| Compound | Symmetry | Case | expt. | Functional | Remark | Result |
|---|---|---|---|---|---|---|
| NaAg2BiCl6 | R3 | - | - | rVV10 | doubtful: it includes the strain energy of another functional's geometry | heat of formation -1.10 eV atom⁻¹ |
| tetragonal KHI₂ | I4/mcm | - | - | LDA | - | cell volume per atom 30.5 Å3/atom |
| tetragonal intermetallic CuTaAl₆ | P4/mmm | - | - | PET-MAD-S 1.6 (machine-learned potential) | - | C44 35.90 GPa; ν_VRH 0.299; polycrystalline longitudinal sound velocity 5.791 km/s; isotropic aggregate VS 3.103 km/s; ΘD (elastic) 417.4 K |
| orthorhombic Al₂BAs₂Sb | Imm2 | - | - | r2SCAN | - | cell volume per atom 21.4 Å3/atom |
| monoclinic Cu₂B₂S₃Se | C2 | (001) in-plane biaxial strain of +2% | - | mBJ | - | computed Eg^dir 2.193 eV |
| rock-salt GaTe | Fm-3m | +4.5% shear strain between [001] and [110] | - | r2SCAN | - | lowest zone-centre optic mode frequency (negative when imaginary) 60.74 cm-1 |
| trigonal Ga₂AlN₃ (gallium aluminum nitride) | P3m1 | uniaxially strained by -1.5% along [0001] | Ga2AlN3 (alloy, P63mc): band gap 4.09 eV (film, photoluminescence peak) | HLE17 | - | computed Eg^dir 2.949 eV |
| Nb2Os3Sn2 | R3m | - | - | MACE-MPA-0 (machine-learned potential) | - | G_VRH 66.10 GPa; VRH-averaged elastic modulus E 180.3 GPa; C11 330.4 GPa; C12 189.1 GPa; C13 156.2 GPa; C33 325.3 GPa |
| tetragonal intermetallic Y₃Co₂Ga | P4/mmm | under biaxial strain of -2.25% in the (001) plane, other dimensions fixed | - | PBEsol | doubtful | magnetic moment 0.15 μ_B/atom |
| monoclinic CaZrP₂O₈ | C2/m | - | - | PBEsol | - | electron effective mass m* 1.52 mₑ |
| TiCuAg | I4mm | - | - | SCAN+rVV10 | - | electronic density of states near the Fermi level (within about 0.2 eV) 0.369 states/eV per atom; Fermi velocity averaged over the Fermi surface 3.990 10⁵ m/s; degree of spin polarisation around EF 35.63 %; highest spin magnetic moment among all atomic sites 0.456 μB |
| HP-Bi₂O₃ | P31c | under biaxial strain of +1.6% in the (0001) plane, other dimensions fixed | unstrained Bi2O3 (P21/c): refractive index 2.45 (at 589 nm) | r2SCAN | - | mean high-frequency relative permittivity 6.150; orientationally averaged refractive index in the long-wavelength limit 2.480; refractive index difference ne − no 0.054 |